Computed values

TiHfCN in P4/mmm / optB88-vdW / DOS within ~0.2 eV of EF 0.313 states/eV per atom / mean magnitude of the group velocity on the Fermi surface 6.384 10⁵ m/s / arithmetic mean of the Voigt and Reuss shear moduli 197.2 GPa / Young's modulus (Voigt–Reuss–Hill average) 472.2 GPa / elastic constant C11 491.1 GPa / elastic constant C12 143.1 GPa
ReMoS₂Se₂ in P-6m2 / r²SCAN (remark: doubtful: it includes the strain energy of another functional's geometry) / enthalpy of formation -0.5 eV atom⁻¹
Ga7P4Sb3 in Cm, Cm order with 33% unlike pairs / HSE / calculated VBM–CBM gap 1.1 eV
AgSe in Fm-3m / LDA / a 5.353 Å / mass density 8.093 g/cm3 / average nearest-neighbor distance ⟨dNN⟩ 2.676 Å / shortest Ag nearest-neighbor distance 2.676 Å
ordered Ta₀.₅Nb₀.₅C in P-6 / PET-OMAD-S (machine-learned potential) / volume 12 Å³ per atom
VOBr, isolated sheet, both in-plane lattice constants changed by +1.5% / GGA-PBEsol / total magnetic moment per atom 0.7 μ_B/atom
ordered Na₀.₅Li₀.₅BiF₆ in R-3m / PBE0@PBE / calculated VBM–CBM gap 5.4 eV
ZnSe, +2% equibiaxial strain in (111) / GGA-PBE (remark: without LO-TO splitting) / highest optical phonon frequency at Γ 192 cm-1 [experiment: unstrained ZnSe (zinc blende, F-43m): highest zone-centre phonon 205 cm⁻¹ (powder, 300 K, Raman scattering)]
hexagonal BN / rev-vdW-DF2 (remark: doubtful) / harmonic average of the effective mass of holes over crystal directions 0.934 mₑ
Se in P3₁21, -2% equibiaxial strain in (0001) / LDA / volume 22 Å³ per atom [experiment: unstrained Se (P3121): volume 26.10 Å³/atom (diffraction)]
MnB₂ in P6/mmm, -1.2% equibiaxial strain in (11-20) / GGA-PBE (remark: not the ground state) / total magnetic moment per atom 0.6 μ_B/atom [experiment: unstrained MnB2 (P6/mmm): saturation moment per atom 0.19 μB (per Mn atom, corrected for Mn3B4 impurity)]
LaLuS₃ in C2/m / MACE-MPA-0 (machine-learned potential) / frequency of the lowest Γ-point optical mode (negative values denote imaginary frequencies) -64.82 cm-1
BaGeSi₃O₉ in P-6c2 / rigid-ion Morse (force field) (remark: without LO-TO splitting) / highest optical phonon frequency at Γ 1038 cm-1
In₂AlP₂As in Cm, under uniaxial strain of +2% in the [010] direction, other dimensions fixed / GGA-PBE / calculated VBM–CBM gap 0.9 eV
Ge2SnN4 in Cc / GGA-PBEsol / calculated direct gap Eg,dir 0.929 eV
WO3 in P-421m / GGA-PBE / calculated direct gap Eg,dir 1.205 eV [experiment: WO3 (P21/c): smallest direct gap 3.5 eV (direct optical gap, photoelectrochemical)]